Calculated properties

Compound, Symmetry, Case, Functional, Mean atomic volume [Å3/atom], experiment
MgCd3Pd6Si2, #160, -, r²SCAN, 16, -
LaBrI2, #11, -, SCAN+rVV10, 36, -
GaAl3P3As, #156, -, r²SCAN+D3(BJ), 21, -
C4N6, #64, 4 GPa, HSE06+D3(BJ), 11, "C4N6 (Cmce) at ambient pressure: volume 14.21 Å³/atom (150 K, diffraction)"
FeMn3B2, #42, -, PET-OMat-S (machine-learned potential), 9, -
TiIrCoAl, #216, 8 GPa, WC, 13, -
Ti4GeSi, I422, -, r²SCAN+rVV10, 16, -
silver thioaluminate (AgAlS2), #33, 2 GPa, PET-MAD-S 1.6 (machine-learned potential), 21, AgAlS2 (P3m1) at ambient pressure: volume 18.14 Å³/atom (diffraction)
Ba2N, P4/nmm, -, PBEsol+D3(BJ), 40, "Ba2N (R-3m): volume 35.03 Å³/atom (293 K, diffraction)"
BaCuSn3, #107, -, rev-vdW-DF2, 28, -
Au2P2TeSe3, #1, -, r²SCAN+D3(BJ), 25, -
ordered Mg0.5Hg0.5Se, #156, -, MS-PBEl, 28, -
HfSeTe, #186, -, BEEF-vdW, 31, -
Ti3Ir2Pt, P4/mmm, -, r²SCAN, 15, -
zinc-blende Si0.5Ge0.5, -, +1.5% [110] uniaxial strain, HSE, 22, -
Y6CoO12, R-3, -, HSE, 13, -
K3RbAg2Bi2, #6, -, BLYP, 39, -
Sc2CoAg, #123, -, r²SCAN, 18, -
Hf2SnVO8, #35, -, r²SCAN, 12, -
GaAl4As2P3, #119, -, TPSS, 22, -
RuCu2Al, #47, -, PET-OMAD-S (machine-learned potential), 12, -
CsSnGaF6, #1, -1.2% [001] uniaxial strain, GGA-PBEsol, 18, -
BaSrCuZn, #160, -, HSE12+SOC, 37, -
CuCdZn5Se7, #160, -, GGA-PBEsol, 23, -
PNO, #9, -, r²SCAN, 13, -
In2Sb2S3Se3, R3m, -1% biaxial strain in the (0001) plane, PET-OMat-S+D3(BJ) (machine-learned potential), 24, -
ZnIn2SnN4, #82, -, r²SCAN, 15, -
Ni2SnSb, P-6m2, -, HSE, 17, -
ZrNi2P2, I4/mmm, -1% biaxial strain in the (100) plane, GGA-PBEsol, 13, -
LaYO4, Cm, -, MACE-MPA-0+D3(BJ) (machine-learned potential), 14, -
Pb3Si5, Pmm2, -, PET-MAD-S 1.6 (machine-learned potential), 27, -
Nb3In, P4/mmm, -, HSE, 19, Nb3In (Pm-3n): volume 18.64 Å³/atom (diffraction)